Compound, Space group, Functional, Bulk modulus [GPa], measured
Sn2Te3, R-3m, r2SCAN+rVV10, 34, -
Sr2LaSi4, Immm, r²SCAN, 58, -
BaCrO4 (barium chromate), Pnma, r²SCAN, 55, bulk modulus = 53 GPa
Hf3AlC, Pm-3m, r²SCAN, 156, -
Ba5Zn3Ga2Pb, P-6m2, r²SCAN, 29, -
MnTi2F9, Cc, r2SCAN+U, 16, -
CdGaSbS, Pmn21, r²SCAN, 55, -
cotunnite-type calcium fluoride, -, r²SCAN, 85, "bulk modulus = 74 GPa (α-PbCl2 type, high-pressure phase, extrapolated to zero pressure)"
AgCd2InSe4, I-42m, r2SCAN+rVV10, 54, -
YZr2Bi, Cmcm, r²SCAN, 76, -
β-sodium aluminate, -, r2SCAN+rVV10, 90, -
Ca3Bi2Te6, R-3m, r2SCAN+rVV10, 34, -
BaTe2O6, Cmcm, r2SCAN+rVV10, 93, bulk modulus = 88 GPa (synchrotron X-ray diffraction in a diamond-anvil cell)
CaV2O6 (calcium metavanadate), C2/m, r²SCAN, 62, "bulk modulus = 49.1 GPa (powder, high-pressure synchrotron X-ray diffraction)"
Tl3PO4 (thallium(I) phosphate), P63, r2SCAN+rVV10, 20, -
Li2Ga7, R3m, r²SCAN, 55, -
Na5Co3F12, P-62m, r2SCAN+U, 56, -
CoAs2O6, P-31m, r2SCAN+U, 169, -
V8Mo4Cr, C2/m, r²SCAN, 223, -
Cu2AsS3, Cmc21, r²SCAN, 61, -
CaV3O6, P21/c, r2SCAN+U, 171, -
InAl2P3, Cmc21, r²SCAN, 83, -
Ca2Ru2O7, Fd-3m, r²SCAN, 168, -
Ni3S2, R32, r²SCAN, 139, -